crystal  space group  case  functional  remark  result  observed
CoNbGe  No. 62  -  BEEF-vdW  doubtful: it includes the strain energy of another functional's geometry  formation energy from the elements -0.43 eV/atom  -
MnSeTe  -  freestanding sheet, two layers, parallel, Se over Te  HSE03  doubtful  E_vac − E_F 4.92 eV  -
Cu2AgI2Br2  No. 35  1 + 1 superlattice  LDA  -  computed bandgap energy 0.00 eV  -
InCo2S2  No. 139  -  SevenNet-0 (machine-learned potential)  -  elastic modulus C44 12.75 GPa; highest Γ-point phonon frequency of the simulation cell 323.3 cm^-1; Poisson's ratio ν_H in the Hill approximation 0.352; longitudinal sound speed in the polycrystalline material 3.395 km s⁻¹; transverse elastic wave velocity in the polycrystal 1.621 km s⁻¹; elastic Debye temperature θ_D 207.7 K  -
CrMn  No. 221  1 + 1 superlattice  BEEF-vdW  -  electronic density of states near the Fermi level (within about 0.4 eV) 1.585 states/eV per atom; spin polarisation in the vicinity of the Fermi level 17.89 %; highest spin magnetic moment among all atomic sites 0.829 μ_B  -
In2H2SeS  No. 1  1 + 1 superlattice  LDA  doubtful: it includes the strain energy of another functional's geometry  formation energy from the elements -0.35 eV/atom  -
SrSe2Te  P-421m  -  MACE-MPA-0 (machine-learned potential)  -  atomic volume 28.7 Å³/atom  -
GaAlHgAgO4  No. 187  2 + 2 superlattice  SevenNet-l3i5 (machine-learned potential)  -  formation energy from the elements -1.54 eV/atom  -
RhLaBN  No. 129  -  HSE06  -  electronic density of states near the Fermi level (within about 0.4 eV) 0.153 states/eV per atom  -
CrSCl  -  freestanding sheet, two layers, turned 180°, Cl over Cr  HSE06  -  highest spin magnetic moment among all atomic sites 2.993 μ_B  -
Pd3Mo  No. 139  -  PBEsol  -  formation energy from the elements -0.09 eV/atom  -
Ga2Mg2S5  -  freestanding sheet, two layers, parallel, S over Ga  HSE06+D3  -  lattice parameter a 3.686 angstrom; mean NN distance 2.337 angstrom; vertical distance between the top and bottom atoms 27.33 angstrom; distance between the centres of the two layers 15.32 angstrom  -
RuCo3Y2Ge4  No. 115  -  r2SCAN  -  electronic density of states near the Fermi level (within about 0.4 eV) 0.531 states/eV per atom; spin polarisation in the vicinity of the Fermi level 10.57 %; highest spin magnetic moment among all atomic sites 0.712 μ_B  -
Cu3KRb2AsP  No. 160  -  r2SCAN  -  conduction-band effective mass 0.48 m0  -
AlGa3Sr  No. 107  -  vdW-DF  -  electronic density of states near the Fermi level (within about 0.4 eV) 0.245 states/eV per atom  -
CeKCsI5Br  No. 8  1 + 1 superlattice  LAK  doubtful: it includes the strain energy of another functional's geometry  formation energy from the elements -1.78 eV/atom  -
ordered MgSnSb0.5P0.5As  No. 1  1 + 1 superlattice  PET-MAD-S 1.6+D3(BJ) (machine-learned potential)  -  shear modulus (VRH average) 21.81 GPa; polycrystalline Young's modulus (Hill) 57.17 GPa; highest Γ-point phonon frequency of the simulation cell 335.7 cm^-1; Poisson's ratio ν_H in the Hill approximation 0.311; longitudinal sound speed in the polycrystalline material 4.278 km s⁻¹; transverse elastic wave velocity in the polycrystal 2.242 km s⁻¹  -
1T-NbS2  -  -  GFN1-xTB (tight binding)  doubtful: it relaxed to a cell whose proportions differ from the given one's by over 8%  atomic volume 15.3 Å³/atom  -
AgIn3SbAsSe2  Pmm2  1 + 1 superlattice  PBEsol  -  formation energy from the elements -0.23 eV/atom  -
cubic Laves phase Cr2Hf  -  -  PBEsol+DMFT  -  maximum PM-phase persistent d-shell moment 0.172 μ_B; largest instantaneous d-shell moment m_inst 2.038 μ_B; quasiparticle mass renormalization 1.229  -
ZnIrTiMg  No. 216  -  PBEsol  -  formation energy from the elements -0.44 eV/atom  -
wurtzite ZnS  No. 186  -  mTASK  -  hole effective mass (harmonic mean over directions) 0.501 m0  hole mass = 1.4 m_e (along c, top)
K2Au4AsP  I-4  1 + 1 superlattice  PBEsol  -  atomic volume 30.6 Å³/atom  -
KNaTe  P4/nmm  -  PBEsol  -  strong optical absorption onset E_onset at 10 μm⁻¹ 3.149 eV; index of refraction at 193 nm 1.042; extinction coefficient at 193 nm 1.673  -